We ran DD-RSH-CAM on cubic lanthanum gallate (space group Pm-3m) and found that its calculated smallest direct gap is 5.815 eV. Experiment gives LaGaO3 (Pnma) a band gap of 4.4 eV.
When trigonal bismuth telluride (space group P-3m1) is calculated with HSE06+D3, the calculated smallest direct gap is 1.100 eV and the hole mass (harmonic mean over directions) is 0.466 m_e. Experiment gives Bi2Te3 (R-3m) a smallest direct gap of 0.18 eV and a hole mass of 0.2 m_e (300 K).
When triclinic C8H8Fe2N8O4S2 (space group P-1) (at 0.5 GPa) is calculated with rVV10 (remark: doubtful: the cell isn't fully relaxed), the calculated smallest direct gap is 0.943 eV.
When monoclinic Ga3In3AsP5 (space group Pm) is calculated with DFT-PBEsol, the calculated smallest direct gap is 0.900 eV.
We ran GW (G0W0 from r2SCAN) on chalcopyrite copper gallium sulfide (space group I-42d) (+1.5% uniaxial strain along [100]) and found that its calculated smallest direct gap is 1.638 eV. As measured, unstrained CuGaS2 (chalcopyrite, I-42d) has a band gap of 2.4 eV (direct).
When monoclinic Au2GeO3 (space group Cc) is calculated with r2SCAN0, the calculated smallest direct gap is 2.641 eV.
We ran evGW0@PBEsol on orthorhombic lithium zirconium tin oxide Li8ZrSnO8 (space group Amm2) and found that its calculated smallest direct gap is 5.903 eV.
We ran DD-r2SCANH on orthorhombic lithium cyanide (space group Pnma) and found that its calculated smallest direct gap is 10.44 eV.